| compound | symmetry | case | experiment | method | remark | result |
|---|---|---|---|---|---|---|
| Al1 As2 Bi2 Ga3 | P3m1 | - | - | r²SCAN | - | average volume per atom 27.2 Å3/atom |
| H6 Pd1 Sr1 | R-3m | - | - | HSE06 | - | theoretical minimum vertical band gap 3.512 eV |
| Ga5 In1 P5 Sb1 | P3m1 | -1.2% biaxial strain parallel to (0001) | - | sX-LDA | - | theoretical VBM–CBM gap 0.31 eV |
| Sn3S5Se | P3m1 | - | - | HSE06+D3(BJ) | - | average volume per atom 21.7 Å3/atom |
| C5 Si2 Ta2 Zr1 | P3m1 | - | - | PET-MAD-S 1.6 (machine-learned potential) | - | single-crystal elastic constant C44 26.63 GPa; VRH Poisson's ratio 0.348; longitudinal sound speed in the polycrystalline material 6.245 km/s; polycrystalline transverse sound velocity 3.017 km/s; θD^el 429.1 K |
| Na2TlPS4 | I-42m | - | - | LDA | - | average volume per atom 23.1 Å3/atom |
| Cu1 Ge2 La2 Pd1 | P-6m2 | - | - | SOGGA | - | average volume per atom 21.6 Å3/atom |
| I1 In2 La1 O4 | P4/mmm | - | - | B3LYP+SOC | - | theoretical minimum vertical band gap 0.777 eV |
| In3 Sc2 Te6 Y1 | C2/m | - | - | HSE06 | doubtful: the gap is so narrow that the bands may be crossed or inverted | theoretical minimum vertical band gap 0.611 eV |
| rocksaline MgMoN2 | - | +6.75% [0001]/[11-20] shear strain | - | PBEsol | - | frequency of the lowest Γ-point optical mode (negative values denote imaginary frequencies) 114.2 cm-1; direction-averaged optical dielectric constant 11.55; mean long-wavelength refractive index 3.398 |
| Pt1 Se6 Sn1 Ti1 | Cm | - | - | TASK | - | theoretical minimum vertical band gap 0.927 eV |
| B1 Ga3 P4 | R3m | - | - | r²SCAN | - | unit cell dimension a 3.705 Å; c lattice constant 36.56 Å; crystallographic density Dx 3.942 g/cm3; ⟨dNN⟩ 2.209 Å |
| monoclinic Ba2BiTaO6 | - | +1% biaxial strain parallel to (100) | Ba2BiTaO6 (R-3): band gap 3.2 eV (film, 40 nm, optical absorption) | PBEsol | - | theoretical VBM–CBM gap 2.37 eV |
| Cu1 Ga1 O2 | C2/m | - | Cu1 Ga1 O2 (R-3m): density 6.034 g/cm³ (X-ray) | HSE06 | - | unit cell dimension a 5.171 Å; lattice parameter b 2.985 Å; c lattice constant 5.979 Å; crystallographic density Dx 6.211 g/cm3; ⟨dNN⟩ 1.893 Å; mean nearest-neighbour (NN) distance of gallium for a coordination number of 6 1.994 Å |
| BaZrAs2O8 | P-3 | - | - | PBEsol | - | average volume per atom 15.7 Å3/atom |
| Rb2TeO4 | I4/mmm | - | - | PBEsol | - | θD^el 339.1 K |